Benchmark for MoBr3 (Pmmn)

Volume: lab: 28.53 Å³/atom (diffraction); 28.70 Å³/atom (298 K, diffraction) | calculated: DFT (PBE) 37.31 Å³/atom; HSE06 hybrid DFT 37.39 Å³/atom; r2SCAN+D4 29.51 Å³/atom; PBE0 37.46 Å³/atom; PBE+U 39.63 Å³/atom; HSE06+D3 27.75 Å³/atom; DFT-LDA 25.69 Å³/atom; HSEsol 31.1 Å³/atom; DFT (PBEsol) 29.8 Å³/atom; vdW-DF2 31.77 Å³/atom; rVV10 28.79 Å³/atom; r2SCAN meta-GGA 31.34 Å³/atom; rev-vdW-DF2 28.34 Å³/atom; PBE+D3 28.27 Å³/atom